DFT results

DFT (r2SCAN) gives Lu2YN3(010) (Immm) (t_film = 7.2 Å) a conduction band minimum below the vacuum level of 2.66 eV. PBE+D3(BJ) gives a free-standing 2D crystal of ordered HfSe1.5S1.5 (Pm) (1-layer-thick film) (remark: doubtful) a conduction band minimum below the vacuum level of 5.39 eV. DFT (PBE) predicts that the (100) surface of HfZrSe4 (I-4m2) (5.3 Å film) (remark: doubtful: it includes the strain energy of another functional's geometry) has a γ_surf of 0.14 J/m². Measurements on SrHfO3 (Pnma) find a formation enthalpy of -1784 kJ/mol, or -3.697 eV/atom (298 K, Kubaschewski's thermochemical tables). DFT (PBEsol) predicts that SrHfO3 (Imma) (remark: doubtful: it includes the strain energy of another functional's geometry) has a formation energy from the elements of -3.50 eV atom⁻¹. DFT (r2SCAN) gives a substitutional I impurity at the Se site (I_{Se}) (site 2 of 3) in ordered CdS0.5Se0.5 (P3m1) (11.1% I doping) a lattice constant a of 4.280 Å, a length of lattice vector c of 21.05 Å, an average distance from the dopant site to its 4 nearest neighbors of 3.024 Å and a ΔV/V (per-atom volumes) of 2.574 %. DFT (PBEsol) gives the (100) surface of WRuO4 (Cmmm) (6.8 Å film) a γ_surf of 1.27 J/m². RPBE gives the (111) surface of K (Im-3m) (13.6 Å film) a DOS within ~0.2 eV of E_F of 0.934 states/eV per atom. PET-OMat-S (machine-learned potential) predicts that a neutral As-on-P antisite (next to 3 Al and 1 In) in InAl2P2As (P3m1) (24-atom cell, from the pure elements) has an E_form of 0.15 eV.